Simulation summary

ordered ZnSe0.125Te0.875 (space group P3m1)
functional: PET-OMat-S (machine-learned potential)
remark: without LO-TO splitting
highest zone-center phonon: 207 cm⁻¹

MgTiSe3 (space group R-3)
functional: DFT-PBEsol
remark: without LO-TO splitting
highest zone-center phonon: 300 cm⁻¹

Ca2CuO3 (space group Immm)
functional: DFT-PBEsol
remark: without LO-TO splitting
highest zone-center phonon: 655 cm⁻¹
lab value: highest zone-centre phonon 670 cm⁻¹ (powder, FTIR transmission)

ordered Cs1.5Rb0.5Te (space group P-4m2), under 0.5 GPa
functional: DFT-PBEsol
remark: without LO-TO splitting
highest zone-center phonon: 87 cm⁻¹

Pb2Fe2OS2F2 (space group I4/mmm), under 4 GPa
functional: DFT-PBEsol
remark: without LO-TO splitting
highest zone-center phonon: 570 cm⁻¹

AgIr7 (space group P4/mmm), -1.5% equibiaxial strain in (110)
functional: DFT-r2SCAN
remark: without LO-TO splitting
highest zone-center phonon: 215 cm⁻¹

He (space group Pm-3n)
functional: HSE06+D3
remark: doubtful: two programs disagree under rVV10; without LO-TO splitting
highest zone-center phonon: 79 cm⁻¹

InHgBi2Sb2 (space group Pm)
functional: DFT-HSE06
remark: without LO-TO splitting
highest zone-center phonon: 125 cm⁻¹

Mo2Ru (space group I4/mmm)
functional: DFT-PBEsol
remark: without LO-TO splitting
highest zone-center phonon: 249 cm⁻¹

Sc3GaAl2N6 (space group P-3m1)
functional: DFT-r2SCAN
remark: without LO-TO splitting
highest zone-center phonon: 758 cm⁻¹

Pb6CdSe7 (space group I4/mmm)
functional: DFT-PBEsol
remark: without LO-TO splitting
highest zone-center phonon: 174 cm⁻¹

TaPd2 (space group Immm)
functional: SevenNet-l3i5 (machine-learned potential)
remark: without LO-TO splitting
highest zone-center phonon: 198 cm⁻¹

LaFBr2 (space group P63/mmc), fixed LaFI2 cell
functional: rVV10
remark: without LO-TO splitting
highest zone-center phonon: 270 cm⁻¹

Au2InGaTe4 (space group I-42m), fixed Ag2InGaTe4 cell
functional: PET-OMat-S (machine-learned potential)
remark: without LO-TO splitting
highest zone-center phonon: 180 cm⁻¹

CdPtSn2O6 (space group Cmmm)
functional: PET-OMat-S (machine-learned potential)
remark: without LO-TO splitting
highest zone-center phonon: 676 cm⁻¹

ordered Zn0.5Cd0.5At2 (space group P2221)
functional: DFT-PBEsol
remark: without LO-TO splitting
highest zone-center phonon: 171 cm⁻¹

rhombohedral Bi, uniaxial [1-100] strain of -1.5%
functional: HSE12s
remark: without LO-TO splitting
highest zone-center phonon: 119 cm⁻¹
lab value: unstrained Bi (rhombohedral (A7), R-3m): highest zone-centre phonon 98 cm⁻¹ (Raman)

YNbO4 (space group P2/c), +2.4% uniaxial strain along [100], other dimensions held
functional: DFT-r2SCAN
remark: without LO-TO splitting
highest zone-center phonon: 786 cm⁻¹
lab value: unstrained YNbO4 (M fergusonite (monoclinic), C2/c): highest zone-centre phonon 832 cm⁻¹ (Raman-active modes only, Raman spectroscopy)

3R-YCuO2, +2% equibiaxial strain in (11-20)
functional: DFT-PBEsol
remark: without LO-TO splitting
highest zone-center phonon: 643 cm⁻¹

YZnNS (space group R-3m)
functional: PET-OMAD-S+D3(BJ) (machine-learned potential)
remark: without LO-TO splitting
highest zone-center phonon: 470 cm⁻¹

ZrMnCoGe (space group F-43m)
functional: rev-vdW-DF2
remark: without LO-TO splitting
highest zone-center phonon: 243 cm⁻¹

NaN3 (space group I4/mcm)
functional: r2SCAN+D3(BJ)-ATM
remark: without LO-TO splitting
highest zone-center phonon: 2131 cm⁻¹

Ag2ZnSnS4 (space group I-4), at 2 GPa
functional: LC-ωPBE
remark: without LO-TO splitting
highest zone-center phonon: 395 cm⁻¹

AuBO2 (space group C2/c)
functional: rVV10
remark: without LO-TO splitting
highest zone-center phonon: 1145 cm⁻¹

BeZn3Te4 (space group I-42m), -1% biaxial strain in the (001) plane
functional: DFT-PBEsol
remark: without LO-TO splitting
highest zone-center phonon: 453 cm⁻¹

VCo (space group Pm-3m)
functional: DFT-HSE06
remark: without LO-TO splitting
highest zone-center phonon: 263 cm⁻¹

ordered SnS0.25Te0.75 (space group R-3m), uniaxial [11-20] strain of +2%
functional: N12
remark: without LO-TO splitting
highest zone-center phonon: 176 cm⁻¹

RbKCaH4 (space group I4mm), [001]–[100] shear strain: +3.6%
functional: DFT-PBEsol
remark: without LO-TO splitting
highest zone-center phonon: 1217 cm⁻¹

NaBrF2 (space group P63/mmc), at 8 GPa
functional: DFT-r2SCAN
remark: without LO-TO splitting
highest zone-center phonon: 575 cm⁻¹

HgZn3S3Se (space group R3m)
functional: PET-OMat-S+D3(BJ) (machine-learned potential)
remark: without LO-TO splitting
highest zone-center phonon: 301 cm⁻¹

cubic BaFeO3 (space group Pm-3m)
functional: DFT-HSE06
remark: without LO-TO splitting
highest zone-center phonon: 450 cm⁻¹

Ti2CSi (space group P63/mmc), +1.5% biaxial strain in the (0001) plane, other dimensions held
functional: DFT-r2SCAN
remark: without LO-TO splitting
highest zone-center phonon: 607 cm⁻¹